First-principles data

## SrCu₂ZnO₄ (I4mm)
HSE06 results
largest atomic magnetic moment: 0.67 μB
saturation magnetisation μ_0M_s: 0.00 T

## CaCrMoO4 (Imma)
r2SCAN+U results
V/N: 12.6 Å3/atom

## Rb₂NbClF₆ (Fmm2)
r2SCAN+rVV10 results
total magnetic moment per atom: 0.00 Bohr magnetons per atom

## SrCaPb (Pnma)
PBE results
density: 5.09 g/cm3
energy relative to the most stable decomposition products: -38 meV/atom
cohesive energy Ec: 2.75 eV per atom

## FeVSiO₅ (C2/c)
r2SCAN+U results
largest atomic magnetic moment: 3.99 μB
saturation magnetisation μ_0M_s: 0.39 T
E(lowest non-FM order) − E(FM): -134 meV per magnetic atom

## PbAuF₃ (I4/mmm)
HSE06 results
calculated E_gap: 2.49 eV

## Mn₇O₈ (Fm3̄m)
r2SCAN+rVV10 results
calculated E_gap: 0.75 eV

## YCrSbO6 (C2)
r2SCAN+U results
V/N: 12.2 Å3/atom

## Sr₃MnRuO₇ (I4mm)
r2SCAN results
remark: the magnetic order is undecided
largest atomic magnetic moment: 2.68 μB
saturation magnetisation μ_0M_s: 0.00 T
absolute value of the spin polarization at EF: 0.0 %
E(lowest non-FM order) − E(FM): -12 meV per magnetic atom

## Sr₂BC₂N₂(CN) (P1̄)
r2SCAN results
E_f: -0.45 eV per atom

## KCoO2 (P4/nmm)
r2SCAN results
V/N: 14.2 Å3/atom
experiment: volume 14.36 Å³/atom (diffraction)

## Y2MgH3 (P4/nmm)
r2SCAN results
density: 3.69 g/cm3
energy relative to the most stable decomposition products: 9 meV/atom
cohesive energy Ec: 3.44 eV per atom
N(EF): 0.24 per eV per atom

## RbLiZnBr₄ (I4̄)
r2SCAN results
total magnetic moment per atom: 0.00 Bohr magnetons per atom

## rhombohedral lanthanum gallate (R3̄c)
r2SCAN+rVV10 results
calculated E_gap: 4.53 eV
experiment: LaGaO3 (orthorhombic perovskite, Pnma): band gap 4.4 eV

## dittmarite-type KMnPO₄·H₂O
r2SCAN+U results
density: 2.99 g/cm3

## BeAl2O4 (Fd-3m)
HSE06 results
calculated E_gap: 8.64 eV
experiment: BeAl2O4 (Pnma): band gap 9.0 eV (approximate value)